SevenNet-l3i5+D3(BJ) (machine-learned potential) run on LiPS3 [C2/m], -1% uniaxial strain along [010] finished: ΔE vs. the undeformed cell = 0.199 meV per atom, uniaxial stress (+ tensile, − compressive) = -0.324 GPa
r²SCAN run on Sn2CaPbO6 [P4/mmm, no. 123] finished: m_e* = 0.27 m₀
GGA-PBEsol run on Ga3InO6 [Cm, no. 8], (010) biaxial strain, ε = -1% finished: m_e* = 0.22 m₀
GGA-PBE run on LuNaO2 [I41/amd, no. 141] (remark: doubtful) finished: ε_s = 21
PET-MAD-S 1.6 (machine-learned potential) run on Al2PAs [R3m, no. 160], (0001) biaxial strain, ε = -1.2% finished: ΔE vs. the undeformed cell = 3.435 meV per atom, average in-plane normal stress (+ tensile, − compressive) = -2.119 GPa
GGA-PBEsol run on Sn2ZrBa3O9 [P-3m1, no. 164] (remark: without LO-TO splitting) finished: highest optical phonon frequency at Γ = 770 cm^-1
rev-vdW-DF2 run on wurtzite BN finished: Voigt–Reuss–Hill shear modulus = 385.7 GPa, aggregate Young's modulus Y (VRH) = 863.6 GPa, energy per atom referenced to the P63/mmc structure = 11.61 meV per atom; vs lab value: BN (cubic, F-43m): shear modulus 405 GPa (polycrystal, 298 K); BN (α, P63/mmc): Young's modulus 84.83 GPa (ceramic, 298 K, hot-pressed, parallel to pressing direction)
GGA-PBE run on tetragonal TiBaO3, uniaxial strain ε = +0.8% along [001] finished: lattice parameter along the a axis = 3.990 Å, cell parameter along the c axis = 4.261 Å, ρ = 5.709 g/cm^3, ⟨d_NN⟩ = 2.091 Å, minimum first-shell coordination distance d_min of Ba = 2.820 Å, d_max from Ba to its first coordination shell = 3.020 Å; vs lab value: unstrained TiBaO3 (P4mm): a = 3.999, c = 4.022 Å (diffraction); unstrained TiBaO3 (tetragonal, P4mm): density 6000 kg/m³